DFT results

According to PET-MAD-S 1.6 (machine-learned potential), Ca2SnO4 (Pbam) (-3% biaxial strain in the (001) plane) (remark: without LO-TO splitting) has an ω_max(Γ) of 647 cm⁻¹.
At the r²SCAN level, rhombohedral ordered In₀.₆Ga₀.₂Al₀.₂N (R3m) (remark: without LO-TO splitting) shows an ω_max(Γ) of 782 cm⁻¹.
At the GGA-PBEsol level, hexagonal Al₃LuPt₂ (P6/mmm) (remark: without LO-TO splitting) shows an ω_max(Γ) of 496 cm⁻¹.
At the r2SCAN+rVV10 level, rhombohedral Se₅Sn₃Te (R3) (+0.75% (0001) biaxial strain) (remark: without LO-TO splitting) shows an ω_max(Γ) of 237 cm⁻¹.
At the optPBE-vdW level, rhombohedral COSe (R3m) (remark: without LO-TO splitting) shows an ω_max(Γ) of 1940 cm⁻¹.
At the EAM (force field) level, monoclinic Ag₂Al₃Cu (Pm) (remark: doubtful: it relaxed to a cell whose proportions differ from the given one's by over 8%; without LO-TO splitting) shows an ω_max(Γ) of 295 cm⁻¹.
At the r2SCAN+rVV10 level, trigonal germanium monosulfide (GeS) (P3m1) (remark: doubtful: it relaxed to a cell whose proportions differ from the given one's by over 8%; without LO-TO splitting) shows an ω_max(Γ) of 376 cm⁻¹.
Experiment gives GeO2 (rutile, P42/mnm) a highest zone-centre phonon of 870 cm⁻¹ (B2g Raman). According to r²SCAN, beta-cristobalite-type germanium dioxide (I-42d) (remark: without LO-TO splitting) has an ω_max(Γ) of 931 cm⁻¹.
At the r²SCAN level, orthorhombic Cu₃Mo (Pmmn) (remark: without LO-TO splitting) shows an ω_max(Γ) of 263 cm⁻¹.
At the HSEsol level, L12 Ni₃Pt (Pm-3m) (+2% (110) biaxial strain) (remark: doubtful: the cells may be in different spin or electronic states, so their differences needn't come from the stated change; without LO-TO splitting) shows an ω_max(Γ) of 277 cm⁻¹.
According to MACE-MPA-0 (machine-learned potential), rhombohedral ordered Zn₀.₈Hg₀.₂Te (R3m) (remark: without LO-TO splitting) has an ω_max(Γ) of 178 cm⁻¹.
According to GGA-PBEsol, trigonal MgO₆Zn₅ (P-3m1) (at 3 GPa) (remark: without LO-TO splitting) has an ω_max(Γ) of 604 cm⁻¹.
According to GGA-PBEsol, NbAl7 (Fm-3m) (remark: without LO-TO splitting) has an ω_max(Γ) of 333 cm⁻¹.
At the rVV10 level, C2F6O3 (P-1) (at 1.5 GPa) (remark: without LO-TO splitting) shows an ω_max(Γ) of 1197 cm⁻¹.
Experiment gives CuI (F-43m) at ambient pressure a highest zone-centre phonon of 133 cm⁻¹ (single crystal, 80 K, Raman). According to DFT-LDA, γ-copper(I) iodide (at 2 GPa) (remark: without LO-TO splitting) has an ω_max(Γ) of 169 cm⁻¹.
According to r²SCAN, cubic lithium astatide (LiAt) (F-43m) (remark: without LO-TO splitting) has an ω_max(Γ) of 246 cm⁻¹.
At the GGA-PBEsol level, trigonal AlCo₃Ni₂ (P3m1) (remark: without LO-TO splitting) shows an ω_max(Γ) of 378 cm⁻¹.
At the AM05 level, tetragonal AgCuZr₂ (P4/mmm) (remark: without LO-TO splitting) shows an ω_max(Γ) of 203 cm⁻¹.
According to PET-MAD-S 1.6+D3(BJ) (machine-learned potential), SrMgNBr (R-3m) (remark: without LO-TO splitting) has an ω_max(Γ) of 533 cm⁻¹.
At the GGA-PBEsol level, tetragonal C₃Ti₂V₂ (I4/mmm) (remark: without LO-TO splitting) shows an ω_max(Γ) of 723 cm⁻¹.
According to GGA-PBEsol, cubic Ba₂GaO₆Ta (Fm-3m) (remark: without LO-TO splitting) has an ω_max(Γ) of 789 cm⁻¹.
In the lab, AlN (F-43m) shows a highest zone-centre phonon of 646 cm⁻¹ (film, infrared spectroscopic ellipsometry). According to r²SCAN, aluminum nitride (AlN) (shear strain of +2.25% between the [0001] and [11-20] directions) (remark: without LO-TO splitting) has an ω_max(Γ) of 740 cm⁻¹.
At the r2SCAN+D3(BJ) level, SbS (P-3m1) (+0.75% shear strain between [11-20] and [0001]) (remark: without LO-TO splitting) shows an ω_max(Γ) of 279 cm⁻¹.
According to GGA-PBEsol, monoclinic ordered BaTe₀.₆S₀.₂Se₀.₂ (Cm) (shear strain of +3.6% between the [001] and [010] directions) (remark: without LO-TO splitting) has an ω_max(Γ) of 176 cm⁻¹.